Simulation summary

PBE+D3 predicts that double perovskite WCoBa₂O₆ (remark: in its own antiferromagnetic order) has a magnetization M of 0.00 μ_B/atom. In experiments on it, the saturation moment per atom is 0.21 μB (in a saturating field, 1.6 K, pulsed-field magnetization).